Calculations on tetragonal Rh₂VSn (I4/mmm) with optB86b-vdW yield a lattice constant a of 4.047 Å and a lattice constant c of 7.361 Å. When it is measured, a = 4.062, c = 7.291 Å (tetragonally distorted Heusler). With r²SCAN, we obtain for orthorhombic Na₂Ga₂GeS₆ (Fdd2) a calculated least direct gap of 3.23 eV. As measured, Na2Ga2GeS6 (Fdd2) has a band gap of 3.1 eV (orthorhombic). With PET-OMat, Reuss's bound at 300 K, on a structure that the potential relaxed and DFT didn't, we obtain for sanmartinite (zinc tungstate) a bulk modulus of 127 GPa. In the lab, ZnWO4 (P2/c) shows a bulk modulus of 145 GPa (wolframite). Calculations on D022 VPt₃ (I4/mmm) with revPBE yield an energy of formation of -0.46 eV per atom. Experimentally, it has a formation enthalpy of -110 kJ/mol (direct synthesis calorimetry at 1473 K).